Computed values

With HSE12s, we obtain for TaTiGe (space group I4/mmm, tetragonal) an atomic volume of 16.1 A^3/atom.
With OFR2, we obtain for ScAgSn (space group F-43m, cubic) an atomic volume of 22.2 A^3/atom. Measurements on ScAgSn (P-62m) find a volume of 20.94 Å³/atom (293 K, diffraction).